Crystal & Space group & System & Functional & Remark & Result & measured \\
\hline
2H-NbSe2 & P63/mmc & +1% uniaxial strain along [11-20] & r2SCAN+D3(BJ) & - & average volume per atom 22.4 Å³ per atom & unstrained NbSe2 (P63/mmc): volume 21.44 Å³/atom (diffraction) \\
lead tin titanium oxide Pb$_{2}$SnTiO$_{6}$ & No. 123 & - & r2SCAN meta-GGA & doubtful & effective mass of electrons 0.77 m_0 & - \\